{"formula": "Cs2Te", "sg": "Fdd2", "xc": "LDA", "atomic volume [Å³ per atom]": 49}
{"formula": "Mn₂O₁₀P₂Sr", "sg": "Fddd, No. 70", "xc": "PBE+U", "a [Å]": 7.550, "lattice constant b [Å]": 11.74, "c-axis lattice parameter [Å]": 16.07}
{"formula": "InGa2As3", "sg": "P3m1", "xc": "MACE-MPA-0+D3(BJ) (machine-learned potential)", "atomic volume [Å³ per atom]": 25}
{"formula": "O₄SiTi", "sg": "C2/m, No. 12", "case": "+3% axial strain in the [010] direction", "xc": "PET-MAD-S 1.6+D3(BJ) (machine-learned potential)", "atomic volume [Å³ per atom]": 10}
{"formula": "HfV3Se8", "sg": "P1", "xc": "PBE", "net spin moment [Bohr magnetons per atom]": 0.3}
{"formula": "B1 CsI", "case": "-1.5% equibiaxial strain in (001)", "xc": "HSE06", "computed electronic band gap [eV]": 5.1, "expt.": "unstrained CsI (Pm-3m): band gap = 6.4 eV"}
{"formula": "O₆PbTiY₂", "sg": "R32, No. 155", "xc": "PBEsol", "formation energy [eV per atom]": -2.7}
{"formula": "Na₂O₃Si", "sg": "Cmc2₁, No. 36", "xc": "WC", "conduction-band effective mass [m₀]": 0.47}
{"formula": "ordered Ga₀.₅Al₀.₅N", "sg": "P3m1, No. 156", "case": "-2.4% equibiaxial strain in (112̄0)", "xc": "PBE", "a [Å]": 3.130, "c-axis lattice parameter [Å]": 10.03, "ρ [g/cm^3]": 4.774, "average nearest-neighbour interatomic distance [Å]": 1.900, "minimum first-shell distance around Ga [Å]": 1.924, "distance from Ga to its farthest first-shell neighbor [Å]": 1.957}
{"formula": "Al₃As₂P", "sg": "P3m1, No. 156", "case": "P = 3 GPa", "xc": "GW (G0W0@LDA)", "computed smallest valence-to-conduction band gap at the same k-point [eV]": 2.766}
{"formula": "InN₃ScY", "sg": "P3m1, No. 156", "case": "+0.8% equibiaxial strain in (101̄0)", "xc": "PBEsol", "remark": "without LO-TO splitting", "highest-frequency Γ mode without LO–TO splitting [cm⁻¹]": 580}
{"formula": "AsGa₂N", "sg": "R3m, No. 160", "xc": "PBEsol", "computed electronic band gap [eV]": 0.0}
{"formula": "AgMnO₄Ta", "sg": "P4₃22, No. 95", "xc": "PBE+U", "a [Å]": 6.487, "c-axis lattice parameter [Å]": 9.155}
{"formula": "S₂Se₂VW", "case": "two-dimensional (2D) nanosheet", "xc": "PBE", "formation energy [eV per atom]": -0.7}
{"formula": "ordered CoGe₀.₅Si₀.₅", "sg": "P2₁, No. 4", "case": "+2% axial strain in the [100] direction", "xc": "PBE", "computed electronic band gap [eV]": 0.0}
{"formula": "Fe4SnSi3", "sg": "R3", "case": "+0.5% uniaxial strain along [0001]", "xc": "PBE", "a [Å]": 6.471, "c-axis lattice parameter [Å]": 8.298, "ρ [g/cm^3]": 7.058, "average nearest-neighbour interatomic distance [Å]": 2.346, "minimum first-shell distance around Sn [Å]": 2.532, "distance from Sn to its farthest first-shell neighbor [Å]": 2.903}
{"formula": "ordered Mg₀.₅Zn₀.₅O", "sg": "P3m1, No. 156", "xc": "revPBE", "computed smallest valence-to-conduction band gap at the same k-point [eV]": 1.749, "expt.": "Mg0.5Zn0.5O (alloy, P63mc): band gap = 4.5 eV (film)"}
{"formula": "NTiW", "sg": "P31m, No. 157", "case": "+2.4% equibiaxial strain in (0001)", "xc": "PBE", "a [Å]": 5.263, "c-axis lattice parameter [Å]": 4.720, "ρ [g/cm^3]": 10.81, "average nearest-neighbour interatomic distance [Å]": 2.101, "minimum first-shell distance around W [Å]": 2.089, "distance from W to its farthest first-shell neighbor [Å]": 2.132}
{"formula": "rock-salt SeSr", "case": "+1.2% axial strain in the [001] direction", "xc": "revPBE", "computed smallest valence-to-conduction band gap at the same k-point [eV]": 2.811, "expt.": "unstrained SeSr (NaCl type, Fm-3m): smallest direct gap = 4.47 eV (single crystal, 2 K, direct gap at X point)"}
{"formula": "ordered Si₂.₅Ge₀.₅C₂", "sg": "I4̄, No. 82", "case": "+0.5% equibiaxial strain in (001)", "xc": "HSE06@PBE", "computed electronic band gap [eV]": 1.6}
{"formula": "LaGe2TaO8", "sg": "I-4m2", "xc": "MACE-MPA-0 (machine-learned potential)", "lowest zone-centre optic mode frequency (negative when imaginary) [cm⁻¹]": 83.62}
{"formula": "Pb2MgSeTe2", "sg": "P-3m1", "case": "on the lattice of Pb2CdSeTe2", "xc": "PBEsol", "computed smallest valence-to-conduction band gap at the same k-point [eV]": 0.660}
{"formula": "zinc-blende InP", "xc": "PBE", "Poisson's ratio (Voigt–Reuss–Hill average)": 0.277, "hardness (Vickers, empirical estimate) [GPa]": 4.730, "longitudinal wave velocity of the polycrystalline aggregate [km s⁻¹]": 4.706, "shear sound speed (polycrystalline) [km s⁻¹]": 2.613, "Debye temperature ΘD from the average sound velocity [K]": 291.1, "expt.": "Poisson's ratio = 0.36, microindentation hardness = 4.3 GPa (300 K), longitudinal speed of sound = 5.13 km/s (zincblende, 300 K), transverse speed of sound = 3.103 km/s (zincblende, 300 K, one of two shear modes), Debye temperature = 321 K (zincblende, 0 K)"}
{"formula": "Hf3TiC4", "sg": "Pmmm", "case": "-2% biaxial strain in the (001) plane", "xc": "PBEsol", "a [Å]": 3.145, "lattice constant b [Å]": 4.451, "c-axis lattice parameter [Å]": 6.484, "ρ [g/cm^3]": 11.55, "average nearest-neighbour interatomic distance [Å]": 2.223, "minimum first-shell distance around C [Å]": 2.218}
{"formula": "CuO₂Zn", "sg": "R3m, No. 160", "xc": "MACE-MPA-0 (machine-learned potential)", "atomic volume [Å³ per atom]": 12}
{"formula": "B₂Cr₅Si", "sg": "I4/mcm, No. 140", "xc": "PET-OMat-S (machine-learned potential)", "formation energy [eV per atom]": -0.4}
{"formula": "MnSe", "sg": "P63/mmc", "case": "+1.5% biaxial strain in the (10-10) plane, other dimensions held", "xc": "MACE-MPA-0 (machine-learned potential)", "lowest zone-centre optic mode frequency (negative when imaginary) [cm⁻¹]": 103.3}
{"formula": "fluorite-type O₂Si", "xc": "PBEsol", "energy difference ΔE with respect to the C2221 phase [meV/atom]": 1121}
{"formula": "SnTa₃Te₆", "sg": "P6₃/mcm, No. 193", "xc": "MACE-MPA-0 (machine-learned potential)", "atomic volume [Å³ per atom]": 30}
{"formula": "GaBP2", "sg": "R3m", "case": "on the lattice of AlBP2", "xc": "PBEsol", "average nearest-neighbour interatomic distance [Å]": 2.080, "avg. NN distance at the Ga site (4 neighbors) [Å]": 2.283}
{"formula": "rock-salt InN", "sg": "Fm3̄m, No. 225", "xc": "r2SCAN", "remark": "without LO-TO splitting", "highest-frequency Γ mode without LO–TO splitting [cm⁻¹]": 284, "expt.": "InN (F-43m): highest zone-centre phonon = 457 cm⁻¹ (film, Raman scattering)"}
{"formula": "In₃N₆Sc₂Y", "sg": "I4mm, No. 107", "xc": "PET-OMAD-S (machine-learned potential)", "shear sound speed (polycrystalline) [km s⁻¹]": 3.998, "Debye temperature ΘD from the average sound velocity [K]": 570.2}